Calculated properties

PET-OMat-S (machine-learned potential) predicts that GdCoAl4 (Cmcm) has a K0 of 87 GPa.

BLYP gives orthorhombic BaBi2 (Cmcm) a formation enthalpy of -0.63 eV per atom.

DFT-PBEsol predicts that hexagonal PbGeTeO6 (P-6c2) has a formation enthalpy of -1.42 eV per atom.

r2SCANh predicts that tetragonal CdTiO3 (I4/mcm) has a calculated VBM–CBM gap of 3.11 eV. In the lab, CdTiO3 (Pnma) shows a band gap of 2.8 eV (powder, diffuse reflectance).

MACE-MPA-0 (machine-learned potential) gives rhombohedral CoAg6 (R-3m) a stiffness matrix element C44 of 22.51 GPa, a Poisson's ratio (Voigt–Reuss–Hill average) of 0.355, a polycrystalline longitudinal sound velocity of 3.649 km s⁻¹, a shear sound speed (polycrystalline) of 1.728 km s⁻¹ and a ΘD (elastic) of 224.8 K.

DFT-HSE06 predicts that monoclinic Mg4CdZnS6 (P2/m) has a mean atomic volume of 17.8 Å3/atom.

AM05 predicts that FeCo2Ni (P2/m) has a net magnetic moment μ of 1.62 Bohr magnetons per atom.

DFT-r2SCAN gives tetragonal La2AsBi (P4/mmm) a mean atomic volume of 33.4 Å3/atom.

LAK gives orthorhombic CoNiAl2 (Pmma) (+2% biaxial strain in the (010) plane) a DOS within ~0.2 eV of EF of 0.518 states/eV per atom.

r2SCAN+D3(BJ) gives 1T-TiS2 (P-3m1) (+2% uniaxial strain along [0001]) a lattice parameter a of 3.400 angstrom, a unit cell dimension c of 5.798 angstrom, a theoretical density of 3.204 g/cm3, a mean nearest-neighbor separation of 2.417 angstrom, a distance from sulfur to the closest atom in its first coordination shell of 2.417 angstrom and a largest S–ligand distance in the first coordination shell of 2.417 angstrom. In experiments on unstrained TiS2 (hexagonal layered, P-3m1), a = 3.408, c = 5.699 Å (powder). In experiments on unstrained TiS2 (hexagonal, P-3m1), the density is 3.22 g/cm³.

DFT-PBEsol gives orthorhombic Au2Ag2SnBi (Cmcm) a formation enthalpy of -0.08 eV per atom.

v2-sregTM predicts that trigonal VTaSiC3 (P3m1) (-1% uniaxial strain along [1-100]) has a DOS within ~0.2 eV of EF of 0.469 states/eV per atom.

DFT-HSE06 predicts that tetragonal Au3Cd4 (I4/mmm) (on the lattice of Au3Ag4) has a calculated VBM–CBM gap of 0.00 eV.

r2SCAN+D3(BJ) gives monoclinic HfZrTaSe6 (Cm) a K0 of 37 GPa.

DFT-r2SCAN predicts that Co2In3 (P-3m1) has a net magnetic moment μ of 0.44 Bohr magnetons per atom.

DFT-r2SCAN gives hexagonal Mg2Cu3Ge (P63/mmc) a mean atomic volume of 14.5 Å3/atom.

DFT-r2SCAN predicts that α-MoB2 (P6/mmm) (+0.5% uniaxial strain along [1-100]) has a DOS within ~0.2 eV of EF of 0.476 states/eV per atom, a mean magnitude of the group velocity on the Fermi surface of 6.692 10⁵ m/s, an energy relative to the unstrained structure of 0.307 meV per atom and a tension-positive uniaxial stress of 2.372 GPa.

DFT-HSE06 gives tetragonal Co2NiGe (P4/mmm) a DOS within ~0.2 eV of EF of 0.287 states/eV per atom, a spin polarization near the Fermi level of -12.11 % and a largest on-site spin moment of 2.226 μ_B.

DFT-r2SCAN gives monoclinic Ru2GeSi (P21) a calculated VBM–CBM gap of 0.19 eV. In experiments on RuSi0.5Ge0.5 (alloy, P213), the band gap is 0.2 eV (electrical transport).

EAM (force field) predicts that rhombohedral MoNi3 (R-3m) (on the lattice of MoPd3) has a GH of 17.96 GPa, a Young's modulus (Voigt–Reuss–Hill average) of 49.76 GPa, a stiffness matrix element C11 of 111.4 GPa, a stiffness matrix element C12 of 64.23 GPa, a stiffness matrix element C13 of 48.65 GPa and a stiffness matrix element C33 of 105.9 GPa.

HSE03 predicts that orthorhombic PbVS3 (Cmc21) has a net magnetic moment μ of 0.20 Bohr magnetons per atom.

optB88-vdW predicts that tetragonal La5AgS8 (I-4) has a calculated VBM–CBM gap of 1.55 eV.

SCAN gives BeCdHgS3 (P3m1) (remark: doubtful: it includes the strain energy of another functional's geometry) a formation enthalpy of -0.64 eV per atom.

HSE06+D3 gives triclinic C4H8N2O2Se (P-1) (remark: doubtful) a CBM effective mass of 3.19 m_e.